When the (001) surface of LaCrS3 in Pnma (19.4 Å film) is calculated with GGA-PBEsol, the max. atomic spin moment ms is 2.761 Bohr magnetons. When a 2D sheet of SnMnS4 in P2/m (1 layer) is calculated with rVV10, the max. atomic spin moment ms is 2.883 Bohr magnetons. We ran r²SCAN+rVV10 on the (11-20) surface of InMnVF6 in P312 (8.2 Å film) and found that its max. atomic spin moment ms is 4.441 Bohr magnetons. We ran HLE17 on alpha-MoNiO4 in C2/m and found that its max. atomic spin moment ms is 1.603 Bohr magnetons. Measurements on it find an ordered moment of 1.62 μB (for Ni, 1.5 K, neutron powder diffraction). We ran TASK on PuK2Cl6 in C2/m and found that its max. atomic spin moment ms is 4.447 Bohr magnetons. We ran r²SCAN+D3(BJ) on Pt substituting for Ir in Rb3IrO4 in I4/mmm (1 in 4) and found that its max. atomic spin moment ms is 0.975 Bohr magnetons. We ran SCAN on ZnMnBaF6 in P312 and found that its max. atomic spin moment ms is 4.613 Bohr magnetons. We ran LC-ωPBE on a neutral H monovacancy (site 3 of 3) in NaH3O2 in Pbca (48-atom cell) (remark: doubtful: differences from other cells or methods may come from unequal k-meshes, smearings or other settings) and found that its max. atomic spin moment ms is 0.319 Bohr magnetons. We ran r²SCAN+SOC on MnNaCs2H6 in P-3m1 and found that its max. atomic spin moment ms is 2.092 Bohr magnetons and its largest absolute orbital contribution to an atom's magnetic moment is 0.017 Bohr magnetons. We ran r²SCAN+rVV10 on a Se atom occupying a Br lattice site (site 2 of 3) in FeCuBr3I in P1 (1 in 12) and found that its max. atomic spin moment ms is 3.758 Bohr magnetons. When InRuI6 in C2 is calculated with BEEF-vdW, the max. atomic spin moment ms is 0.657 Bohr magnetons. When the (100) surface of CaNi2O5 in Pmmn (5.4 Å film) is calculated with r²SCAN+rVV10, the max. atomic spin moment ms is 0.735 Bohr magnetons. We ran HSE on Ru substituting for Ta (6-fold site) in LiSrHTa2O7 in Ama2 (25% Ru) (remark: doubtful: differences from other cells or methods may come from unequal k-meshes, smearings or other settings) and found that its max. atomic spin moment ms is 1.751 Bohr magnetons. When CrInS3 in Cmc21 is calculated with LDA+U, the max. atomic spin moment ms is 3.167 Bohr magnetons. When a neutral F vacancy (site 4 of 6) in Ag3SbF12 in P-1 (32-atom cell) is calculated with r²SCAN, the max. atomic spin moment ms is 0.561 Bohr magnetons. When a Co atom occupying a Cr lattice site in CrScNa2O4 in P2/m (1 in 4) is calculated with r²SCAN (remark: doubtful), the max. atomic spin moment ms is 3.057 Bohr magnetons.